First-principles data

CsKNb2O6 (Amm2) / SevenNet-l3i5 (machine-learned potential) / softest optical mode frequency at q = 0 (negative if unstable): 115.5 cm-1
tetragonal SiO2 (I41/amd, tetragonal), -1% uniaxial strain along [100] / non-SCC DFTB (tight binding) / E_strained − E_unstrained: 0.665 meV atom⁻¹ / uniaxial stress (tension positive): -1.113 GPa
HfAu5Zn4 (P4/mmm), +2% biaxial strain in the (001) plane, other dimensions held / MACE-MPA-0 (machine-learned potential) / E_strained − E_unstrained: 9.462 meV atom⁻¹ / mean in-plane stress σ∥ (positive = tensile): 4.214 GPa
monoclinic LaYTa2O8 (C2, monoclinic), -1% biaxial strain in the (001) plane / PBEsol / average electron effective mass: 1.36 mₑ
pyrochlore Sc2Si2O7 / PBEsol (remark: without LO-TO splitting) / ω_max(Γ): 858 cm-1
GeWS2Se2 (P-3m1) / r2SCAN+rVV10 / volume: 20.2 Å³/atom
monoclinic C14H24N2NiO15P4 (C2/c, monoclinic), -2% biaxial strain in the (001) plane / rVV10 / max. atomic spin moment ms: 1.593 μB
stillwellite-type PbBPO5 / LAK / lowest photon energy hν with α ≥ 10 μm⁻¹: 5.656 eV / R(589 nm): 9.014 % / refractive index n (λ = 589 nm): 1.858 / optical extinction coefficient at a wavelength of 589 nm: 0.000 / refractive index n (λ = 193 nm): 2.329 / optical extinction coefficient at a wavelength of 193 nm: 0.437
monoclinic Sr2CaIrSe6 (P21/c, monoclinic) / r2SCAN / density: 5.457 g/cm^3 / average nearest-neighbor distance: 2.645 angstrom / unit-cell edge length a: 7.705 angstrom / length of lattice vector b: 7.710 angstrom / lattice parameter c: 11.08 angstrom / angle β between the conventional lattice vectors a and c: 125.5 °
NiWO4 (P2/c), +1% biaxial strain in the (010) plane / r2SCAN / volume: 10.8 Å³/atom [measured: unstrained NiWO4 (P2/c): volume = 10.65 Å³/atom (diffraction)]
orthorhombic GaBNSb (Cmm2, orthorhombic) / r2SCAN+D3(BJ) / density of states within about 0.2 eV of the Fermi energy: 0.206 states/eV per atom / mean carrier speed at the Fermi energy: 6.572 10⁵ m/s
orthorhombic MoCoNi2Si5 (Imm2, orthorhombic) / SCAN / density of states within about 0.2 eV of the Fermi energy: 0.494 states/eV per atom
tetragonal LaV2Si2C (P4/mmm, tetragonal) / r2SCAN / theoretical bandgap: 0.00 eV
cubic VMnFeMg (P-43m, cubic) / PET-OMat-S (machine-learned potential) / isotropic aggregate VS: 2.999 km/s / ΘD (elastic): 411.4 K
hexagonal CaCuBi (P63mc, hexagonal) / PBEsol / volume: 22.9 Å³/atom
tetragonal CsV2S2O (P4/mmm, tetragonal) / PBEsol / net magnetization: 0.00 μB/atom